| Crystal | Space group | Case | Functional | Remark | Result | measured |
|---|---|---|---|---|---|---|
| ordered In0.5Al0.5N | P3m1, #156 | magnesium-on-aluminum substitution (site 1 of 3), 1 of 9 replaced | PBEsol | doubtful | M_tot per cell 0.244 μ_B; maximum spin magnetic moment on a single atom 0.030 μ_B | - |
| zinc-blende Sn0.5Ge0.5(110) surface | - | H-passivated thin film, t = 4.3 Å | r²SCAN | - | ionization energy 5.04 eV | - |
| RbMnSb | P4/nmm | V substituting for Mn, under -1.5% of biaxial strain in the (001) plane (on the ordered crystal's own axes), 1 in 8 | BLYP | - | M_tot per cell 2 μ_B; maximum spin magnetic moment on a single atom 3.767 μ_B | - |
| Ga3P2As(11-20) surface | P3m1, #156 | film 5.9 angstroms in thickness | MACE-MPA-0 (machine-learned potential) | - | γ_surf 0.68 J m-2 | - |
| Cd3Se2Te(11-20) surface | P3m1, #156 | film 8.8 angstroms in thickness | PBEsol | - | ionization energy 5.53 eV | - |
| TiSnS4 | C2/m | sheet, 2 layers | r²SCAN+rVV10 | - | theoretical minimum direct band gap 0.950 eV | - |
| TaVC2(110) surface | P4/mmm, #123 | film 10.8 angstroms in thickness | r²SCAN | - | work function φ 3.81 eV | - |
| SnNbVS6 | Cm | neutral S vacancy (next to 2 Nb and 1 Sn), 27-atom cell | LDA | - | density of states N(E) averaged over approximately E_F ± 0.4 eV 0.504 states/eV per atom; spin polarization near the Fermi level 5.65 %; M_tot per cell 0.478 μ_B; maximum spin magnetic moment on a single atom 0.363 μ_B | - |
| PtSSe | P21/m, #11 | 2D sheet, 1-layer slab | PBE+rVV10L | - | EA 4.44 eV | - |
| ordered Cs0.5Rb0.5O(100) surface | Imm2, #44 | film 4.2 angstroms in thickness | HSE06@PBE | - | theoretical electronic band gap 2.42 eV | - |
| CuTe2Cl | P21/c | sheet, 1 layer | LDA | - | directionally averaged hole effective mass (harmonic mean) 0.751 m₀ | - |
| Rh2O3(II)-type In2O3 | - | - | PBEsol | - | cell parameter a 7.977 Å; lattice parameter b 5.528 Å; unit-cell parameter c 5.615 Å | a = 7.929, b = 5.482, c = 5.59 Å (powder, on the paper's own axes) |
| SnSi2 | I4/mmm | (100) surface, 8.3 Å film | PBEsol | - | mean nearest-neighbour distance 2.631 Å; geometric slab thickness excluding atomic radii 6.676 Å; shortest interatomic distance 2.422 Å | - |
| NbOBrI | C2, #5 | 2D sheet, 1-layer slab | PBE+D3(BJ) | - | ionization energy 5.33 eV | - |
| HfSnSi2O8 | Imm2 | - | PBE | doubtful: it includes the strain energy of another functional's geometry | E_mix (ref. SnSiO4 and HfSiO4, both I41md) 3.236 meV/atom | - |
| ordered W0.5Mo0.5Si2 | Cmmm, #65 | - | AM05 | doubtful | density of states N(E) averaged over approximately E_F ± 0.2 eV 0.086 states/eV per atom | - |